According to r2SCAN meta-GGA, rhombohedral LuMn3B4O12 (space group R32, no. 155) has a highest spin magnetic moment among all atomic sites of 3.900 μB.

At the rSCAN level, tetragonal Hg2ZnS2Se (space group I-4m2, no. 119) (remark: doubtful: it includes the strain energy of another functional's geometry) shows an E_form of -0.49 eV/atom.

According to PET-MAD-S 1.6 (machine-learned potential), cubic Cs2CuScI6 (cesium copper scandium iodide) (space group Fm-3m, no. 225) has a lowest optical phonon frequency at Γ (imaginary shown as negative) of -58.72 1/cm.

At the RPBE level, a 2D sheet of LuTaS2Se2 (biaxial in-plane strain ε = -0.5%) (remark: doubtful) shows a work function φ of 5.61 eV.

According to LAK, tetragonal ordered Ga0.5In0.5N (space group P4/mmm, no. 123) (remark: doubtful) has an electronic density of states near the Fermi level (within about 0.2 eV) of 0.045 states/eV per atom.

According to HSEsol, a 2D sheet of AgBiPCl (biaxial in-plane strain ε = +2%) (remark: doubtful) has an EA of 3.41 eV.

As measured, Li8GeO6 (P63cm) has a volume of 9.37 Å³/atom (diffraction). According to MACE-MPA-0+D3(BJ) (machine-learned potential), Li8GeO6 (space group P63cm) has a V/N of 9.3 Å^3/atom.

According to DFT (PBEsol), cubic cobalt ferrite (space group Fd-3m, no. 227) has a V/N of 9.1 Å^3/atom.

According to PW91, tetragonal EuPd2Si2 (europium palladium silicide) (space group I4/mmm, no. 139) has a highest spin magnetic moment among all atomic sites of 6.578 μB.

According to DFT (PBEsol), Y3Ga2AlN6 (space group Cm) has a ⟨dNN⟩ (Y site, 4-fold coordination) of 2.227 Å.

At the DFT (PBE) level, monoclinic Ti2MoRu intermetallic (space group P2/m, no. 10) shows a ⟨dNN⟩ (Ru site, 14-fold coordination) of 2.889 Å.

According to DFT (PBEsol), monoclinic HfTa3C4 (hafnium tantalum carbide) (space group C2/m, no. 12) (under biaxial strain of +2% in the (100) plane) has a V/N of 11.5 Å^3/atom.

At the DFT (PBEsol) level, orthorhombic InAl2N3 (indium aluminum nitride) (space group Cmc21, no. 36) shows a V/N of 11.9 Å^3/atom.

At the r2SCAN meta-GGA level, tetragonal W2CuAl5 intermetallic (space group P4/mmm, no. 123) (uniaxially strained by +0.8% along [100]) shows a length of lattice vector c of 8.173 Å, a mass density of 8.106 g/cm^3, a mean nearest-neighbor separation of 2.664 Å, a distance from copper to the closest atom in its first coordination shell of 2.664 Å, a longest Cu bond length in the first coordination shell of 2.722 Å and an average lateral strain of -0.254 %.

According to MACE-MPA-0 (machine-learned potential), MnFe2Pd4Ni5 (space group Pmm2) (+1.2% biaxial strain in the (100) plane) has a V/N of 13.1 Å^3/atom.

At the DFT (PBEsol) level, a 2D sheet of Pt3TeSSe4 shows a unit-cell edge length a of 3.710 Å, a lattice constant b of 19.27 Å, a mean nearest-neighbor separation of 2.477 Å, a z_max − z_min of the atomic positions of 2.934 Å, a distance from platinum to the closest atom in its first coordination shell of 2.393 Å and a longest Pt bond length in the first coordination shell of 2.637 Å.